Calculations on CoSr2Si2O7 (C2/c) with r2SCAN+U yield a crystallographic density Dx of 4.08 g/cm³ and an energy above the convex hull of competing phases of 29 meV atom⁻¹.
Calculations on ZnTbCsSe3 (Cmcm) with r2SCAN+rVV10 (remark: 4f moments left out) yield a total magnetic moment per atom of 0.00 μB/atom.
Calculations on PaCa2Si6 (P-3m1) with PBEsol with the coupling to phonons yield a Sommerfeld coefficient of 24.04 mJ/(mol K²).
Calculations on CdCl2-type cobaltous chloride with r2SCAN+rVV10 yield a mean atomic volume of 22.3 Å^3/atom. Experiment gives it a volume of 21.09 Å³/atom (diffraction).
Calculations on Cr5S7Cl (R3m) with PBE yield a maximum local magnetic moment of 2.76 μ_B, a magnetization of 0.00 T and an E(lowest non-FM order) − E(FM) of -18 meV per magnetic atom.
Calculations on GaV5Sb2 (I4/mcm) (double counting: fixed, kelvin: 600) with PBEsol+DMFT at 600 K with a fixed double counting yield a magnetic-ion character at the poorer band edge in DMFT, set to 0 if gapless or if a wide band determines the gap of 0.0 %.
Calculations on AlLiKF5 (Cmcm) with PBE yield a formation energy of -3.21 eV/atom.
Calculations on cubic aluminum monophosphide (start: r²SCAN) with G0W0 from r2SCAN yield a lowest direct r2SCAN+G0W0 bandgap of 4.54 eV and a minimum direct gap minus fundamental gap from G0W0 on top of r2SCAN of 1.82 eV. In experiments on it, the smallest direct gap is 3.56 eV (300 K).
Calculations on PbZnCs2 (Cmcm) with r²SCAN yield a r2SCAN high-frequency relative permittivity of 9.53.
Calculations on AuAsO4 (C2/c) with r2SCANh yield a formation energy of -0.79 eV/atom.
Calculations on Sr2CuAlO4 (Fmm2) with r2SCAN+rVV10 yield a formation energy of -2.56 eV/atom.
Calculations on LiNaCs2F4 (C2) with r²SCAN yield a total magnetic moment per atom of 0.00 μB/atom.
Calculations on HfRbFrF6 (Cm) (temperature: 300) with PET-MAD, anharmonic (SCPH), on a structure that the potential relaxed and DFT didn't yield a static ω_min in the supercell (SCPH, ML potential, T = 300 K) of 15 1/cm, a static-limit frequency of the lowest-lying mode that doubles the unit cell, from SCPH at room temperature with a machine-learned force field of 15 1/cm, a static frequency of the lowest-lying zone-centre optic mode, provided it is polar, at room temperature by SCPH with a machine-learning interatomic potential of 22 1/cm, an anharmonicity score σ^A with quantum zero-point fluctuations at room temperature from SCPH using an MLIP of 0.39, a vibrational free energy at room temperature from SCPH with a machine-learned potential of -25.3 meV atom⁻¹ and a dynamical stabilization temperature (SCPH, machine-learned potential) of 0.0 K.
With PBE, we obtain for palladium(IV) oxide (Pbcn) a mean atomic volume of 10.8 Å^3/atom.
Calculations on Fe5NiO8 (R-3m) (element: Fe) with PBEsol+U+V yield a mean Hubbard parameter U from linear-response calculations of 6.31 eV, a mean extended Hubbard parameter V for metal–ligand pairs (linear response) of 1.03 eV and a PBEsol+U+V d-orbital weight at the VBM of 33 %.
Calculations on TiVO4 (Pmn21) with r²SCAN (remark: the magnetic order is undecided) yield a maximum local magnetic moment of 0.79 μ_B, a magnetization of 0.19 T and an E(lowest non-FM order) − E(FM) of 0.0 meV per magnetic atom.